MgLuNO [Pmma, no. 51] was studied in SevenNet-l3i5 (machine-learned potential), where its E_f equals -2.18 eV/atom.

Ag2ZnSiSSe3 [Cm] was studied in PET-OMat-S (machine-learned potential), where its bulk modulus K equals 53 GPa.

delafossite AgAlO2 [R-3m] (+1.5% biaxial strain in the (10-10) plane) was studied in mTASK, where its calculated band-gap energy equals 2.09 eV. When unstrained AgAlO2 (R-3m) is measured, the optical gap is 3.6 eV (powder, diffuse reflectance).

Ba2PbF6 [Immm] (+1.6% biaxial strain in the (010) plane) was studied in r2SCAN+SOC, where its average volume per atom equals 19.2 Å^3/atom.

Within GGA-PBEsol, Pb3SiO6 [R-3, no. 148] (remark: doubtful) is found to have a mean high-frequency relative permittivity of 9.142 and a directionally averaged long-wavelength refractive index of 3.024.

Within AM05, Hf2ZrC2N [I4mm, no. 107] is found to have a DOS within ~0.2 eV of E_F of 0.211 states/eV per atom.

famatinite-type Cu3SbSe4 was studied in vdW-DF2, where its average volume per atom equals 25.9 Å^3/atom. In the lab, it shows a volume of 22.59 Å³/atom (diffraction).

Within GGA-PBEsol, Ru2NiAl3 [P-3m1, no. 164] (at 5 GPa) is found to have an average volume per atom of 12.4 Å^3/atom.

Within GGA-PBEsol, IrRuCuAl [F-43m, no. 216] is found to have a C44 of 168.5 GPa, a directionally averaged bare plasma frequency of 5.551 eV, an orientation-averaged ρλ product of 6.566 10⁻¹⁶ Ω m², a ν (Hill average) of 0.304, a polycrystalline P-wave velocity of 5.614 km/s and a polycrystalline shear wave velocity of 2.977 km/s.

Within PET-MAD-S 1.6 (machine-learned potential), Na2Li2BaP2 [R-3m] is found to have an average volume per atom of 22.3 Å^3/atom.

Ta5Mo [P4/mmm] was studied in r²SCAN, where its average volume per atom equals 17.6 Å^3/atom.

Within GGA-PBEsol, W3Nb [Pmm2, no. 25] is found to have an average volume per atom of 16.4 Å^3/atom.